Simulation summary

Task: estimate the PBEsol ΔSCF, scaled to measurement result for LaY(BO3)2 (space group Pmc21, #26).
Answer: estimated energy of Ce³⁺'s lowest 4f-5d absorption 4.22 eV

Q: What does r2SCAN+U ΔSCF, scaled to measurement give for SrMg2AlN3 (space group Pnnm)?
A: The estimated energy of Ce³⁺'s lowest 4f-5d absorption is 1.48 eV.

Q: What does PBEsol ΔSCF, scaled to measurement give for Rb2GdLuO4 (space group P2/m)?
A: The estimated energy of Ce³⁺'s lowest 4f-5d absorption is 2.30 eV.

Q: What does r2SCAN+U ΔSCF, scaled to measurement give for K7La5H2O10 (space group P-3m1)?
A: The estimated energy of Ce³⁺'s lowest 4f-5d absorption is 2.57 eV.

Task: estimate the r2SCAN+U ΔSCF, scaled to measurement result for Li2SrSiO4 (space group I-42m, #121).
Answer: estimated energy of Ce³⁺'s lowest 4f-5d absorption 3.52 eV

Q: What does r2SCAN+U ΔSCF, scaled to measurement give for ordered K1.2Li0.8BaMgH6 (space group P1, #1)?
A: The estimated energy of Ce³⁺'s lowest 4f-5d absorption is 1.87 eV.

Task: estimate the r2SCAN+U ΔSCF, scaled to measurement result for the rubidium calcium niobium oxide Rb3Ca2NbO6 (space group C2/m, #12).
Answer: estimated energy of Ce³⁺'s lowest 4f-5d absorption 2.10 eV

Q: What does r2SCAN+U ΔSCF, scaled to measurement give for CaLaAlSiN4 (space group P21, #4)?
A: The estimated energy of Ce³⁺'s lowest 4f-5d absorption is 2.41 eV.

Q: What does PBEsol ΔSCF, scaled to measurement give for CsBa2Sr2Ca2H5S4 (space group I4/mmm, #139)?
A: The estimated energy of Ce³⁺'s lowest 4f-5d absorption is 2.26 eV.

Q: What does r2SCAN+U ΔSCF, scaled to measurement give for Rb2BaCa2HfO6 (space group C2/m)?
A: The estimated energy of Ce³⁺'s lowest 4f-5d absorption is 1.92 eV.

Q: What does r2SCAN+U ΔSCF, scaled to measurement give for the gadolinium oxide Gd2O3 (space group Ia-3, #206)?
A: The estimated energy of Ce³⁺'s lowest 4f-5d absorption is 2.41 eV.

Q: What does PBEsol ΔSCF, scaled to measurement give for CaLu2O4 (space group Pnma) (site: Lu)?
A: The estimated energy of Ce³⁺'s lowest 4f-5d absorption is 2.50 eV.

Q: What does r2SCAN+U ΔSCF, scaled to measurement give for SrGe4O9 (space group P321)?
A: The estimated energy of Ce³⁺'s lowest 4f-5d absorption is 4.03 eV.

Q: What does PBEsol ΔSCF, scaled to measurement give for YOF (space group P21/c, #14)?
A: The estimated energy of Ce³⁺'s lowest 4f-5d absorption is 3.58 eV.

Q: What does PBEsol ΔSCF, scaled to measurement give for ordered LiBaMgAlGe0.5Si0.5N4 (space group C2, #5)?
A: The estimated energy of Ce³⁺'s lowest 4f-5d absorption is 2.23 eV.

Q: What does r2SCAN+U ΔSCF, scaled to measurement give for Sr2Ca(BO3)2 (space group C2/m, #12)?
A: The estimated energy of Ce³⁺'s lowest 4f-5d absorption is 2.78 eV.

Task: estimate the PBEsol ΔSCF, scaled to measurement result for CaSiN2 (space group P212121, #19).
Answer: estimated energy of Ce³⁺'s lowest 4f-5d absorption 2.75 eV

Q: What does r2SCAN+U ΔSCF, scaled to measurement give for the rubidium calcium vanadium oxide RbCaVO4 (space group P21/m, #11)?
A: The estimated energy of Ce³⁺'s lowest 4f-5d absorption is 3.04 eV.

Task: estimate the r2SCAN+U ΔSCF, scaled to measurement result for Lu3YO6 (space group Ia-3).
Answer: estimated energy of Ce³⁺'s lowest 4f-5d absorption 2.44 eV

Q: What does r2SCAN+U ΔSCF, scaled to measurement give for LiCaLuMg3N4 (space group Pm, #6)?
A: The estimated energy of Ce³⁺'s lowest 4f-5d absorption is 1.59 eV.

Q: What does r2SCAN+U ΔSCF, scaled to measurement give for CaTh(PO4)2 (space group Pnma, #62)?
A: The estimated energy of Ce³⁺'s lowest 4f-5d absorption is 4.10 eV.

Task: estimate the r2SCAN+U ΔSCF, scaled to measurement result for LiGd2SiB3O10 (space group P-1, #2).
Answer: estimated energy of Ce³⁺'s lowest 4f-5d absorption 3.39 eV

Task: estimate the r2SCAN+U ΔSCF, scaled to measurement result for GdLu2H3O3 (space group I-4m2).
Answer: estimated energy of Ce³⁺'s lowest 4f-5d absorption 2.27 eV

Q: What does r2SCAN+U ΔSCF, scaled to measurement give for the cesium barium magnesium hydride Cs2BaMgH6 (space group Fm-3m, #225)?
A: The estimated energy of Ce³⁺'s lowest 4f-5d absorption is 2.37 eV.